We ran PBEsol on zinc-blende ZnTe (-1% biaxial strain in the (110) plane) and found that its electron band mass is 0.09 m0. Experimentally, unstrained ZnTe (F-43m) has an electron mass of 0.13 m_e.